{"compound": "SrCa3Mn2O8", "space_group": "#99", "method": "r2SCAN+U", "formation energy [eV per atom]": -2.8}
{"compound": "dinickel silicide (Ni2Si)", "space_group": "#139", "method": "r2SCAN meta-GGA", "volume [Å³ per atom]": 12, "measured": "Ni2Si (P63/mmc): volume = 10.22 Å³/atom (diffraction)"}
{"compound": "YInTe2", "space_group": "#166", "method": "DFT (PBE)", "magnetic moment [μB per atom]": 0.0}
{"compound": "Na2SrBi2O5", "space_group": "#5", "method": "r2SCAN+rVV10", "magnetic moment [μB per atom]": 0.0}
{"compound": "C4O2S4", "space_group": "#14", "method": "r2SCAN+D4", "density [g/cm³]": 1.95, "energy above competing phases [meV/atom]": 274}
{"compound": "CsFeO2", "space_group": "#46", "method": "r2SCAN+U", "density [g/cm³]": 4.87, "energy above competing phases [meV/atom]": 7}
{"compound": "CsTaWO6", "space_group": "#74", "method": "DFT (PBE)", "calculated least direct gap [eV]": 2.97}
{"compound": "sodium hydroxide (NaOH)", "space_group": "#91", "method": "DFT (PBE)", "shear modulus [GPa]": 10.7, "Young's modulus [GPa]": 28}
{"compound": "HgSc2Se4", "space_group": "P2/m", "method": "r2SCAN+rVV10", "bulk modulus [GPa]": 34}
{"compound": "barium bromoiodide (BaIBr)", "space_group": "#62", "method": "DFT (PBE)", "volume [Å³ per atom]": 38}
{"compound": "Ba2CoSbO6", "space_group": "#139", "method": "r2SCAN meta-GGA", "density [g/cm³]": 6.84, "cohesive energy [eV/atom]": 5.04}
{"compound": "MgS4", "space_group": "#5", "method": "HSE06 hybrid DFT", "calculated least direct gap [eV]": 3.47}
{"compound": "LiCoFeO3", "space_group": "#12", "system": "transition: Curie", "method": "PBE force theorem", "Curie-Weiss temperature by the force theorem [K]": -437}
{"compound": "NdGa", "space_group": "#63", "method": "DFT (PBE)", "remark": "4f moments left out", "magnetic moment [μB per atom]": 0.0}
{"compound": "NdPbSb2", "space_group": "Pmmn", "method": "r2SCAN+rVV10", "formation energy [eV per atom]": -0.7}
{"compound": "rhombohedral tin monotelluride", "method": "r2SCAN meta-GGA", "bulk modulus [GPa]": 31, "measured": "SnTe (cubic, Fm-3m): bulk modulus = 43.5 GPa (300 K)"}
{"compound": "erbium tantalate (ErTaO4)", "space_group": "#13", "method": "r2SCAN meta-GGA", "volume [Å³ per atom]": 12, "measured": "volume = 12.17 Å³/atom (diffraction)"}
{"compound": "Sc2Ni3Be7", "space_group": "#191", "method": "r2SCAN meta-GGA", "formation energy [eV per atom]": -0.3}
{"compound": "Mn3Si2B3O12", "space_group": "#230", "method": "r2SCAN+U", "volume [Å³ per atom]": 8}
{"compound": "Ag2PdO2", "space_group": "#71", "method": "r2SCAN meta-GGA", "bulk modulus [GPa]": 106}
{"compound": "KVB2O6", "space_group": "Cm", "method": "HSE06 hybrid DFT", "calculated least direct gap [eV]": 4.05}
{"compound": "Nb2CO2", "space_group": "#166", "method": "r2SCAN+rVV10", "magnetic moment [μB per atom]": 0.0}
{"compound": "LiInSnF6", "space_group": "#7", "method": "r2SCAN meta-GGA", "density [g/cm³]": 4.27, "cohesive energy [eV/atom]": 4.09}
{"compound": "TlCa2BiO6", "space_group": "P21/c", "method": "r2SCAN meta-GGA", "bulk modulus [GPa]": 124}